Relaxed structures from a DFT study of Ce on Hf's site in HfSiO4 (I41/amd)

They can include metastable forms and reference structures, such as a clean host or a free molecule. Learned potentials proposed many of the starting structures, and made any amorphous part.

A periodic cell (CeHf15O64Si16), relaxed in r2SCAN with forces of up to 0.27 eV/Å left:
96
Lattice="6.5812 -6.5812 5.9708 6.5812 6.5812 5.9708 -6.5812 -6.5812 5.9708" pbc="T T T"
O -1.22 -1.645 2.66
O 1.219 -1.645 2.659
Si 0.001 -1.646 3.732
Hf 3.29 1.647 3.732
O 3.274 -2.864 4.135
O 3.275 -0.429 4.136
O -0.001 -2.868 4.803
O -0.001 -0.426 4.805
Hf 0.004 -4.936 5.236
Si 3.219 -1.646 5.205
O -4.508 -4.933 5.635
O -2.075 -4.931 5.641
O 2.077 -4.933 5.641
O 4.511 -4.933 5.635
O 2.077 1.64 5.642
O 4.51 1.641 5.634
O 2.016 -1.647 6.287
O 4.39 -1.646 6.324
Si -3.294 -4.933 6.717
Si 3.295 -4.933 6.717
Hf 0.004 -1.645 6.721
Ce 6.583 -1.646 6.723
Si 3.295 1.641 6.717
Hf 6.581 4.935 6.711
O 6.58 -6.212 7.147
O 0 -6.149 7.144
O 6.583 -3.837 7.109
O -0.001 -3.721 7.126
O 6.58 0.545 7.107
O 6.581 2.923 7.149
O -3.293 -6.151 7.792
O 3.296 -6.151 7.793
O -3.291 -3.718 7.799
O 3.295 -3.718 7.798
O 3.295 0.425 7.798
O 3.296 2.858 7.793
Hf -3.297 -8.227 8.193
Hf 3.295 -8.228 8.189
Si 6.582 -5.007 8.228
Si 0.001 -4.929 8.213
Hf 3.266 -1.648 8.225
Si 6.582 1.716 8.226
O -1.225 -8.227 8.586
O 1.225 -8.227 8.586
O -1.215 -1.647 8.625
O 1.214 -1.647 8.627
O 5.317 -1.647 8.741
O 7.843 -1.646 8.74
O 5.364 -4.955 9.297
O 7.799 -4.956 9.298
O -1.222 -4.91 9.282
O 1.222 -4.909 9.283
O 5.364 1.662 9.296
O 7.798 1.661 9.296
Si 0 -8.228 9.645
Hf 3.289 -4.933 9.702
Si 0 -1.646 9.701
Hf 3.286 1.642 9.702
Hf 9.87 1.64 9.701
Si 6.581 -1.647 9.756
O 3.31 -9.443 10.104
O 3.309 -7.011 10.105
O 3.263 -2.867 10.123
O 9.9 -2.87 10.122
O 3.264 -0.424 10.123
O 9.901 -0.423 10.123
O -0.001 -9.488 10.664
O 0 -6.966 10.663
O -0.001 -2.861 10.776
O 6.581 -2.873 10.814
O -0.001 -0.432 10.777
O 6.58 -0.421 10.815
Hf 0.003 -11.541 11.179
Si 3.364 -8.227 11.176
Hf 0.001 -4.914 11.181
Hf 6.583 -4.94 11.21
Si 3.284 -1.645 11.193
Si 9.879 -1.647 11.191
O 2.072 -4.939 11.604
O 4.505 -4.941 11.611
O 2.194 -8.229 12.295
O 4.568 -8.228 12.257
O 2.073 -1.646 12.277
O 4.504 -1.646 12.261
O 8.659 -1.646 12.26
O 11.09 -1.646 12.276
Si 3.286 -4.941 12.686
Hf 6.583 -1.646 12.681
O 6.581 -6.154 13.097
O 6.581 -3.723 13.115
O 3.288 -6.156 13.767
O 3.287 -3.723 13.762
Hf 3.31 -8.226 14.2
Si 6.581 -4.944 14.182
O 5.359 -4.964 15.252
O 7.802 -4.963 15.252

A periodic cell (CeHf15O64Si16, charge +2), relaxed in r2SCAN with forces of up to 0.19 eV/Å left:
96
Lattice="6.5812 -6.5812 5.9708 6.5812 6.5812 5.9708 -6.5812 -6.5812 5.9708" pbc="T T T"
O -1.186 -1.706 2.622
O 1.238 -1.66 2.699
Si -0.012 -1.669 3.737
Hf 3.286 1.629 3.749
O 3.279 -2.846 4.143
O 3.229 -0.42 4.147
O -0.087 -2.866 4.838
O -0.094 -0.457 4.821
Hf -0.012 -4.942 5.237
Si 3.143 -1.636 5.208
O -4.517 -4.915 5.643
O -2.085 -4.915 5.644
O 2.066 -4.868 5.628
O 4.511 -4.902 5.634
O 4.527 1.607 5.639
O 2.083 1.641 5.655
O 1.941 -1.663 6.286
O 4.328 -1.577 6.322
Si -3.301 -4.904 6.726
Si 3.285 -4.894 6.702
Hf -0.062 -1.663 6.702
Si 3.307 1.632 6.725
Hf 6.623 4.918 6.744
Ce 6.394 -1.749 6.829
O 0.047 -6.162 7.135
O 6.624 -3.862 7.138
O 6.556 0.494 7.071
O 6.603 2.879 7.134
O 6.579 -6.233 7.162
O -0.07 -3.721 7.162
O 3.275 -6.128 7.742
O -3.271 -6.122 7.81
O -3.348 -3.673 7.804
O 3.307 -3.679 7.797
O 3.273 0.421 7.816
O 3.335 2.855 7.788
Hf 3.364 -8.216 8.118
Hf -3.278 -8.209 8.23
Si 0.01 -4.956 8.219
Si 6.572 1.664 8.216
Si 6.598 -5.043 8.254
Hf 3.208 -1.621 8.268
O 1.297 -8.372 8.533
O 1.192 -1.655 8.615
O -1.21 -1.647 8.629
O -1.155 -8.111 8.717
O 7.839 -1.666 8.678
O 5.31 -1.665 8.789
O -1.174 -5.035 9.347
O 7.805 -5.001 9.328
O 1.232 -4.902 9.291
O 5.377 -4.923 9.304
O 5.357 1.624 9.291
O 7.785 1.645 9.292
Si 0.132 -8.423 9.614
Hf 3.316 -4.879 9.678
Si 0.009 -1.647 9.707
Hf 3.284 1.65 9.706
Hf 9.86 1.673 9.703
Si 6.613 -1.66 9.772
O 3.479 -6.954 9.952
O 3.261 -9.418 10.089
O 9.938 -2.864 10.141
O 3.267 -2.837 10.143
O 3.26 -0.413 10.147
O 9.911 -0.419 10.141
O -0.044 -9.55 10.718
O 0.667 -7.145 10.729
O 0.009 -2.858 10.785
O 6.632 -2.88 10.827
O 0.019 -0.458 10.793
O 6.623 -0.431 10.813
Si 3.304 -8.12 11.012
Hf -0.004 -11.607 11.194
Hf 6.576 -4.956 11.223
Hf 0.037 -4.828 11.209
Si 3.312 -1.627 11.23
Si 9.913 -1.64 11.21
O 1.734 -7.709 11.63
O 2.088 -4.913 11.6
O 4.505 -4.945 11.619
O 8.686 -1.643 12.249
O 4.201 -8.197 12.331
O 2.104 -1.639 12.319
O 4.536 -1.633 12.305
O 11.133 -1.643 12.267
Si 3.291 -4.935 12.7
Hf 6.617 -1.652 12.678
O 6.558 -6.181 13.094
O 6.544 -3.731 13.133
O 3.218 -6.169 13.771
O 3.32 -3.718 13.784
Si 6.564 -4.972 14.184
Hf 3.356 -8.206 14.322
O 5.349 -5.013 15.26
O 7.788 -4.968 15.257

A periodic cell (CeHf15O64Si16, charge -2), relaxed in r2SCAN with forces of up to 0.41 eV/Å left:
96
Lattice="6.5812 -6.5812 5.9708 6.5812 6.5812 5.9708 -6.5812 -6.5812 5.9708" pbc="T T T"
O -1.224 -1.647 2.677
O 1.224 -1.648 2.675
Si 0.001 -1.649 3.739
Hf 3.29 1.643 3.735
O 3.265 -2.865 4.135
O 3.265 -0.434 4.135
O 0 -2.874 4.802
O 0 -0.425 4.803
Hf 0 -4.932 5.247
Si 3.193 -1.649 5.208
O -4.502 -4.94 5.641
O 4.504 -4.939 5.638
O 4.506 1.641 5.639
O -2.071 -4.933 5.658
O 2.075 -4.934 5.656
O 2.076 1.637 5.654
O 1.973 -1.649 6.266
O 4.328 -1.647 6.336
Si -3.294 -4.934 6.726
Si 3.296 -4.936 6.725
Hf -0.002 -1.648 6.734
Ce 6.541 -1.635 6.73
Si 3.297 1.638 6.724
Hf 6.584 4.936 6.716
O 6.576 -3.889 7.102
O 0 -3.721 7.134
O 6.575 0.599 7.105
O 6.581 -6.252 7.184
O 0.001 -6.153 7.156
O 6.58 2.96 7.184
O -3.295 -6.158 7.792
O 3.297 -6.158 7.793
O -3.293 -3.725 7.809
O 3.291 -3.728 7.809
O 3.291 0.43 7.808
O 3.299 2.86 7.793
Hf -3.3 -8.23 8.202
Hf 3.299 -8.23 8.208
Si 6.58 -5.024 8.233
Si 0 -4.93 8.221
Hf 3.299 -1.651 8.224
Si 6.579 1.733 8.236
O -1.228 -8.232 8.58
O 1.226 -8.233 8.579
O -1.215 -1.649 8.638
O 1.218 -1.65 8.634
O 5.301 -1.646 8.816
O 7.878 -1.65 8.807
O 5.367 -4.96 9.309
O 7.794 -4.959 9.308
O -1.226 -4.901 9.28
O 1.225 -4.901 9.28
O 5.366 1.662 9.311
O 7.793 1.664 9.31
Si 0 -8.235 9.644
Hf 3.291 -4.939 9.71
Si 0.004 -1.649 9.71
Hf 3.288 1.639 9.711
Hf 9.874 1.639 9.707
Si 6.591 -1.649 9.777
O 3.31 -9.445 10.113
O 3.31 -7.017 10.112
O 3.252 -2.875 10.14
O 9.918 -2.876 10.142
O 3.254 -0.425 10.139
O 9.915 -0.427 10.142
O -0.002 -9.522 10.612
O -0.005 -6.946 10.608
O 0.003 -2.865 10.784
O 6.588 -2.876 10.842
O 0.002 -0.434 10.785
O 6.589 -0.422 10.842
Hf 0.002 -11.522 11.195
Si 3.373 -8.231 11.189
Hf 0.005 -4.943 11.194
Hf 6.582 -4.947 11.215
Si 9.886 -1.651 11.201
Si 3.281 -1.65 11.198
O 2.08 -4.939 11.611
O 4.51 -4.945 11.628
O 4.603 -8.231 12.236
O 2.236 -8.231 12.318
O 8.663 -1.651 12.265
O 2.075 -1.649 12.287
O 4.506 -1.65 12.262
O 11.093 -1.649 12.289
Si 3.288 -4.944 12.696
Hf 6.583 -1.651 12.696
O 6.582 -6.159 13.102
O 6.583 -3.73 13.129
O 3.288 -6.153 13.78
O 3.286 -3.721 13.763
Hf 3.293 -8.23 14.195
Si 6.582 -4.954 14.192
O 5.356 -4.983 15.251
O 7.806 -4.982 15.25

A periodic cell (CeHf15O64Si16, charge -2, atomic moments summing to 1.7 μB), relaxed in r2SCAN with forces of up to 0.12 eV/Å left:
96
Lattice="6.5812 -6.5812 5.9708 6.5812 6.5812 5.9708 -6.5812 -6.5812 5.9708" pbc="T T T"
O -1.223 -1.644 2.667
O 1.224 -1.644 2.667
Si 0 -1.645 3.731
Hf 3.294 1.646 3.732
O 3.268 -2.857 4.13
O 3.267 -0.436 4.131
O 0 -2.87 4.793
O 0 -0.424 4.796
Hf 0.001 -4.929 5.231
Si 3.197 -1.647 5.208
O -4.507 -4.935 5.634
O -2.072 -4.93 5.65
O 4.507 -4.935 5.634
O 4.506 1.646 5.635
O 2.072 -4.929 5.651
O 2.071 1.639 5.651
O 1.97 -1.647 6.261
O 4.32 -1.645 6.349
Si -3.296 -4.931 6.716
Si 3.296 -4.931 6.716
Hf 0 -1.646 6.727
Ce 6.582 -1.646 6.716
Si 3.295 1.641 6.716
Hf 6.581 4.934 6.705
O 0 -6.149 7.147
O 6.581 -3.907 7.089
O 0 -3.72 7.119
O 6.585 0.615 7.084
O 6.581 -6.258 7.171
O 6.581 2.967 7.175
O -3.297 -6.155 7.781
O 3.298 -6.155 7.782
O -3.292 -3.72 7.799
O 3.292 -3.72 7.8
O 3.29 0.429 7.798
O 3.296 2.865 7.783
Hf -3.298 -8.227 8.201
Hf 3.3 -8.227 8.2
Si 6.581 -5.034 8.226
Si 0.001 -4.924 8.211
Hf 3.284 -1.645 8.227
Si 6.582 1.738 8.224
O -1.225 -8.226 8.568
O 1.226 -8.227 8.567
O -1.215 -1.645 8.627
O 1.214 -1.645 8.627
O 5.287 -1.646 8.814
O 7.877 -1.646 8.816
O 5.37 -4.963 9.302
O 7.793 -4.964 9.302
O -1.222 -4.891 9.27
O 1.224 -4.89 9.27
O 5.37 1.665 9.301
O 7.793 1.667 9.301
Si 0 -8.227 9.634
Hf 3.288 -4.935 9.702
Si 0 -1.645 9.702
Hf 3.289 1.641 9.701
Hf 9.875 1.641 9.702
Si 6.581 -1.646 9.771
O 3.315 -9.439 10.1
O 3.315 -7.017 10.102
O 3.244 -2.87 10.132
O 9.919 -2.869 10.131
O 3.243 -0.425 10.133
O 9.921 -0.424 10.133
O 0 -9.522 10.589
O 0.002 -6.933 10.591
O 0 -2.86 10.775
O 6.58 -2.873 10.836
O 0 -0.432 10.777
O 6.58 -0.422 10.838
Hf 0 -11.523 11.176
Si 3.386 -8.229 11.178
Hf 0 -4.931 11.177
Hf 6.582 -4.946 11.203
Si 3.278 -1.647 11.192
Si 9.886 -1.647 11.191
O 2.075 -4.935 11.604
O 4.51 -4.943 11.621
O 4.612 -8.228 12.231
O 2.261 -8.231 12.317
O 2.075 -1.647 12.285
O 4.502 -1.647 12.257
O 8.66 -1.647 12.255
O 11.088 -1.647 12.285
Si 3.286 -4.941 12.687
Hf 6.581 -1.647 12.687
O 6.582 -6.153 13.089
O 6.582 -3.725 13.12
O 3.292 -6.153 13.768
O 3.285 -3.717 13.754
Hf 3.297 -8.227 14.199
Si 6.582 -4.951 14.183
O 5.359 -4.985 15.241
O 7.806 -4.985 15.241

A periodic cell (CeHf15O64Si16, charge -4, atomic moments summing to 3.2 μB), relaxed in r2SCAN with forces of up to 0.24 eV/Å left:
96
Lattice="6.5812 -6.5812 5.9708 6.5812 6.5812 5.9708 -6.5812 -6.5812 5.9708" pbc="T T T"
O -1.215 -1.647 2.664
O 1.216 -1.645 2.664
Si 0.001 -1.646 3.731
Hf 3.29 1.645 3.729
O 3.265 -2.858 4.138
O 3.268 -0.433 4.141
O 0.001 -2.861 4.799
O 0 -0.431 4.8
Hf 0 -4.923 5.224
Si 3.196 -1.646 5.209
O -4.5 -4.935 5.632
O 4.5 -4.933 5.633
O 4.499 1.644 5.63
O -2.075 -4.931 5.652
O 2.076 -4.931 5.651
O 2.074 1.641 5.651
O 1.97 -1.645 6.26
O 4.328 -1.65 6.338
Si -3.296 -4.931 6.716
Si 3.296 -4.931 6.717
Hf 0 -1.646 6.724
Ce 6.581 -1.65 6.713
Si 3.296 1.639 6.715
Hf 6.582 4.936 6.71
O 0 -6.148 7.147
O 6.584 -3.902 7.097
O 0.001 -3.716 7.122
O 6.574 0.61 7.096
O 6.579 -6.257 7.173
O 6.584 2.966 7.174
O -3.294 -6.153 7.781
O 3.295 -6.153 7.781
O -3.293 -3.726 7.8
O 3.293 -3.728 7.802
O 3.294 0.435 7.799
O 3.296 2.859 7.782
Hf -3.304 -8.226 8.209
Hf 3.305 -8.227 8.21
Si 6.581 -5.034 8.227
Si 0.001 -4.922 8.209
Hf 3.288 -1.646 8.228
Si 6.581 1.741 8.226
O -1.218 -8.226 8.557
O 1.219 -8.226 8.559
O -1.205 -1.646 8.623
O 1.206 -1.645 8.622
O 5.298 -1.647 8.812
O 7.866 -1.646 8.812
O 5.368 -4.962 9.295
O 7.795 -4.964 9.296
O -1.223 -4.888 9.261
O 1.224 -4.89 9.261
O 5.369 1.671 9.295
O 7.795 1.668 9.294
Si 0 -8.227 9.627
Hf 3.289 -4.936 9.701
Si 0.001 -1.645 9.702
Hf 3.29 1.642 9.703
Hf 9.874 1.644 9.7
Si 6.582 -1.647 9.776
O 3.316 -9.441 10.109
O 3.318 -7.014 10.109
O 3.242 -2.87 10.142
O 9.919 -2.87 10.142
O 3.244 -0.423 10.142
O 9.919 -0.423 10.143
O -0.002 -9.512 10.591
O -0.001 -6.943 10.591
O 0.001 -2.851 10.782
O 6.583 -2.866 10.845
O 0.001 -0.44 10.783
O 6.582 -0.428 10.847
Hf 0 -11.521 11.176
Si 3.388 -8.228 11.177
Hf 6.581 -4.95 11.195
Hf 0.001 -4.932 11.175
Si 3.276 -1.646 11.194
Si 9.887 -1.647 11.194
O 2.081 -4.941 11.604
O 4.506 -4.941 11.622
O 4.612 -8.228 12.229
O 2.255 -8.226 12.306
O 2.071 -1.646 12.281
O 4.502 -1.647 12.254
O 8.662 -1.647 12.256
O 11.093 -1.648 12.28
Si 3.286 -4.942 12.688
Hf 6.581 -1.648 12.688
O 6.583 -6.157 13.092
O 6.582 -3.726 13.12
O 3.288 -6.147 13.771
O 3.286 -3.72 13.752
Hf 3.296 -8.226 14.198
Si 6.581 -4.953 14.181
O 5.358 -4.986 15.232
O 7.805 -4.984 15.233

A periodic cell (CeHf15O64Si16, charge -1, atomic moments summing to 0.9 μB), relaxed in r2SCAN with forces of up to 0.39 eV/Å left:
96
Lattice="6.5812 -6.5812 5.9708 6.5812 6.5812 5.9708 -6.5812 -6.5812 5.9708" pbc="T T T"
O -1.226 -1.647 2.667
O 1.226 -1.646 2.668
Si 0.001 -1.643 3.731
Hf 3.291 1.648 3.728
O 3.27 -2.861 4.128
O 3.269 -0.426 4.128
O 0 -2.869 4.795
O 0 -0.418 4.794
Hf 0.001 -4.925 5.236
Si 3.193 -1.643 5.202
O -4.502 -4.935 5.628
O -2.073 -4.929 5.645
O 2.076 -4.929 5.645
O 4.503 -4.935 5.628
O 2.076 1.642 5.643
O 4.506 1.648 5.629
O 1.971 -1.645 6.259
O 4.319 -1.639 6.339
Si -3.294 -4.929 6.716
Si 3.296 -4.929 6.716
Hf 0.002 -1.642 6.723
Ce 6.587 -1.643 6.732
Si 3.296 1.642 6.715
Hf 6.583 4.942 6.71
O 0.001 -6.145 7.146
O 6.586 -3.906 7.091
O 0.001 -3.718 7.124
O 6.581 0.617 7.099
O 6.58 -6.253 7.175
O 6.58 2.966 7.169
O -3.295 -6.15 7.787
O 3.296 -6.15 7.788
O -3.287 -3.721 7.802
O 3.289 -3.722 7.804
O 3.29 0.436 7.804
O 3.297 2.863 7.787
Hf -3.3 -8.224 8.195
Hf 3.299 -8.224 8.195
Si 6.582 -5.029 8.23
Si 0.001 -4.924 8.213
Hf 3.289 -1.643 8.216
Si 6.582 1.747 8.231
O -1.228 -8.223 8.57
O 1.229 -8.224 8.573
O -1.216 -1.643 8.627
O 1.218 -1.643 8.626
O 5.284 -1.65 8.807
O 7.876 -1.649 8.806
O 5.364 -4.956 9.304
O 7.8 -4.957 9.305
O -1.227 -4.894 9.274
O 1.227 -4.894 9.274
O 5.363 1.675 9.304
O 7.799 1.676 9.305
Si -0.001 -8.226 9.637
Hf 3.29 -4.931 9.703
Si 0.001 -1.642 9.7
Hf 3.287 1.644 9.703
Hf 9.875 1.646 9.7
Si 6.581 -1.646 9.766
O 3.316 -9.443 10.097
O 3.317 -7.007 10.098
O 3.247 -2.872 10.132
O 9.916 -2.871 10.13
O 3.252 -0.417 10.13
O 9.912 -0.417 10.13
O -0.004 -9.521 10.598
O -0.002 -6.932 10.601
O 0 -2.859 10.774
O 6.582 -2.872 10.835
O 0.001 -0.427 10.777
O 6.581 -0.415 10.83
Hf 0.001 -11.517 11.188
Si 3.393 -8.226 11.171
Hf 0.003 -4.926 11.186
Hf 6.581 -4.943 11.207
Si 3.28 -1.644 11.191
Si 9.883 -1.644 11.19
O 2.077 -4.935 11.601
O 4.506 -4.941 11.616
O 4.613 -8.226 12.23
O 2.264 -8.225 12.305
O 2.075 -1.642 12.28
O 4.503 -1.644 12.256
O 8.661 -1.644 12.257
O 11.089 -1.644 12.279
Si 3.286 -4.94 12.687
Hf 6.582 -1.644 12.687
O 6.583 -6.15 13.093
O 6.582 -3.723 13.118
O 3.291 -6.148 13.774
O 3.285 -3.718 13.757
Hf 3.295 -8.224 14.186
Si 6.581 -4.945 14.183
O 5.353 -4.978 15.242
O 7.809 -4.975 15.243

A periodic cell (CeHf41O168Si42), relaxed in r2SCAN:
252
Lattice="-13.1625 0 5.9708 -6.5812 -13.1625 0 3.2906 3.2906 14.927" pbc="T T T"
O -4.38 -8.227 0.362
Si -3.293 -4.938 0.746
O -6.58 -10.428 1.132
O -6.58 -12.814 1.175
O -9.863 -12.733 1.824
O -3.286 -6.152 1.832
O -3.298 -3.721 1.825
Si -6.583 -4.85 2.249
Hf -3.29 -1.645 2.238
Si -6.58 -11.603 2.25
O -1.22 -1.67 2.657
O -5.36 -1.618 2.658
O -7.839 -8.228 2.768
O -5.316 -8.228 2.767
O -11.944 -11.515 3.319
O -7.795 -11.544 3.327
O -7.798 -4.908 3.326
O -5.367 -4.909 3.325
Hf -9.873 -11.519 3.735
Hf -9.876 -4.933 3.734
Hf -3.29 -4.934 3.734
Si -6.579 -1.63 3.733
Si -6.577 -8.228 3.788
O -9.87 -2.862 4.142
O -3.292 -2.862 4.146
O -3.287 -0.428 4.145
O -9.891 -9.447 4.157
O -9.892 -7.005 4.157
O -3.26 -7.007 4.158
O -6.576 -9.453 4.849
O -13.143 -9.446 4.809
O -13.142 -7.009 4.808
O -6.577 -7.001 4.848
O -6.58 -2.85 4.81
O -6.581 -0.42 4.819
O -0.002 -0.44 4.811
Hf -13.16 -11.514 5.23
Hf -6.58 -11.527 5.237
Si -9.864 -8.226 5.23
Hf -13.163 -4.946 5.224
Hf -6.585 -4.927 5.234
Si -9.872 -1.647 5.224
Si -3.291 -1.645 5.224
O -17.667 -11.522 5.632
O -15.234 -11.513 5.642
O -11.087 -11.521 5.64
O -8.653 -11.513 5.64
O -11.091 -4.932 5.639
O -8.658 -4.936 5.639
O -4.511 -4.938 5.637
O -2.075 -4.932 5.639
O -15.158 -8.228 6.289
O -11.072 -8.228 6.317
O -8.646 -8.227 6.307
O -4.499 -8.228 6.306
O -11.088 -1.657 6.304
O -8.655 -1.644 6.304
O -4.508 -1.643 6.302
O -2.075 -1.646 6.304
Si -16.454 -11.516 6.718
Si -9.87 -11.515 6.718
Hf -13.128 -8.232 6.726
Hf -6.574 -8.227 6.735
Si -9.875 -4.937 6.718
Si -3.294 -4.936 6.714
Hf -13.162 -1.682 6.714
Hf -6.583 -1.64 6.716
O -13.151 -10.303 7.135
O -6.579 -10.304 7.144
O -13.155 -6.165 7.135
O -6.588 -6.15 7.14
O -13.166 -3.739 7.13
O -6.59 -3.716 7.126
O -6.582 0.428 7.134
O 0.002 0.425 7.13
O -16.447 -10.303 7.804
O -9.867 -10.3 7.799
O -9.872 -6.153 7.798
O -3.294 -6.153 7.792
O -9.873 -3.721 7.799
O -3.296 -3.718 7.791
O -9.876 0.427 7.795
O -3.29 0.43 7.794
Si -13.159 -11.519 8.213
Hf -16.418 -8.228 8.229
Hf -9.862 -8.226 8.214
Hf -3.284 -8.23 8.209
Si -13.164 -4.95 8.212
Si -6.59 -4.93 8.208
Hf -9.874 -1.648 8.209
Hf -3.292 -1.641 8.206
Si 0.003 1.639 8.214
O -14.362 -8.232 8.63
O -11.931 -8.231 8.635
O -7.792 -8.226 8.627
O -5.36 -8.228 8.625
O -11.943 -1.671 8.629
O -7.799 -1.646 8.621
O -5.367 -1.643 8.62
O -1.217 -1.645 8.619
O -18.526 -11.545 9.297
O -14.376 -11.519 9.291
O -11.943 -11.518 9.292
O -14.38 -4.942 9.29
O -11.948 -4.942 9.29
O -7.804 -4.93 9.291
O -5.371 -4.928 9.277
O -1.215 1.637 9.291
O 1.219 1.639 9.292
Hf -16.448 -11.52 9.706
Hf -9.869 -11.514 9.7
Si -13.149 -8.231 9.71
Si -6.576 -8.228 9.707
Hf -9.878 -4.934 9.702
Hf -3.298 -4.935 9.682
Si -13.163 -1.66 9.703
Si -6.583 -1.643 9.7
Si -0.001 -1.645 9.7
O -16.422 -9.448 10.129
O -9.863 -9.441 10.117
O -9.866 -7.008 10.117
O -3.29 -7.014 10.112
O -9.87 -2.862 10.117
O -3.293 -2.856 10.11
O -9.869 -0.43 10.113
O -3.291 -0.423 10.103
O -13.156 -9.447 10.788
O -6.583 -9.446 10.781
O -13.158 -7.013 10.785
O -6.577 -7.009 10.78
O -13.164 -2.871 10.787
O -6.582 -2.859 10.779
O -6.586 -0.426 10.779
O 0.006 -0.429 10.779
Si -16.441 -8.227 11.203
Si -9.868 -8.224 11.196
Si -3.289 -8.235 11.188
Hf -13.167 -4.94 11.194
Hf -6.593 -4.933 11.182
Si -9.872 -1.645 11.195
Si -3.292 -1.636 11.186
Hf -6.58 1.644 11.197
Hf 0.003 1.643 11.194
O -17.667 -11.519 11.609
O -15.233 -11.524 11.61
O -11.098 -4.935 11.6
O -8.668 -4.934 11.609
O -4.52 -4.935 11.568
O -2.07 -4.935 11.568
O 2.077 1.64 11.605
O -4.505 1.652 11.605
O -2.072 1.652 11.605
O -4.509 -8.255 12.262
O -15.229 -8.227 12.286
O -11.086 -8.225 12.273
O -8.653 -8.222 12.276
O -11.09 -1.641 12.272
O -8.657 -1.642 12.276
O -4.512 -1.615 12.262
O -2.071 -1.616 12.262
Si -3.295 -4.935 12.63
Hf -13.157 -8.229 12.691
Hf -6.581 -8.23 12.686
Si -9.888 -4.932 12.685
Hf -13.163 -1.649 12.686
Hf -6.584 -1.641 12.683
Hf 0.001 -1.643 12.683
Si -9.869 1.643 12.688
Si -3.288 1.661 12.682
O -13.161 -10.301 13.101
O -6.581 -10.302 13.099
O -13.164 -6.154 13.097
O -6.608 -6.151 13.091
O -13.164 -3.72 13.098
O -6.608 -3.719 13.091
O -6.581 0.43 13.1
O 0.002 0.429 13.098
O -3.293 -6.198 13.649
O -3.293 -3.673 13.65
O -16.451 -10.303 13.765
O -9.87 -10.285 13.761
O -9.899 -6.15 13.761
O -9.9 -3.713 13.76
O -9.871 0.427 13.768
O -3.289 0.447 13.762
Hf -3.289 -8.263 14.162
Hf -9.871 -8.214 14.18
Si -13.173 -4.937 14.173
Si -6.666 -4.935 14.166
Hf -9.874 -1.645 14.18
Hf -3.291 -1.608 14.161
Si -6.58 1.646 14.181
Si 0.001 1.645 14.18
O -14.375 -8.23 14.596
O -11.944 -8.225 14.592
O -7.797 -8.219 14.596
O -5.365 -8.231 14.586
O -11.948 -1.645 14.59
O -7.799 -1.65 14.595
O -5.366 -1.64 14.586
O -1.216 -1.639 14.586
O -14.39 -4.936 15.244
O -7.877 -4.933 15.24
O -11.964 -4.936 15.261
O -5.493 -4.935 15.286
O -7.796 1.643 15.26
O 1.217 1.633 15.259
O -5.363 1.654 15.259
O -1.215 1.656 15.259
Si -13.159 -8.228 15.674
Si -6.578 -8.224 15.673
Hf -9.904 -4.93 15.676
Ce -3.291 -4.936 15.669
Si -6.58 -1.646 15.672
Hf -9.869 1.642 15.67
Hf -3.289 1.683 15.67
O -16.45 -9.448 16.075
O -9.871 -9.423 16.085
O -9.88 -6.999 16.09
O -9.882 -2.859 16.086
O -3.291 -2.734 16.058
O -9.872 -0.429 16.085
O -3.291 -0.348 16.102
O -13.168 -2.862 16.749
O -6.576 -0.428 16.75
O -13.155 -9.444 16.753
O -13.164 -7.01 16.751
O -6.584 -7.01 16.759
O -6.585 -2.86 16.758
Si -9.872 -8.213 17.17
Hf -13.165 -4.936 17.154
Hf -6.611 -4.935 17.183
Si -9.874 -1.644 17.165
Hf -6.576 1.646 17.165
O -11.091 -4.934 17.585
O -8.661 -4.934 17.578
O -8.652 1.639 17.575
O -4.508 1.671 17.585
O -15.232 -8.254 18.234
O -11.087 -8.222 18.25
O -11.089 -1.647 18.247
O -8.656 -1.644 18.242
Hf -13.16 -8.231 18.657
Si -9.87 -4.937 18.661
Si -9.869 1.632 18.652
O -13.14 -6.152 19.065
O -13.141 -3.72 19.065
O -6.582 2.861 19.074
O -9.871 0.415 19.732
O -9.87 2.845 19.734
Si -13.079 -4.936 20.14
O -11.946 -1.652 20.567
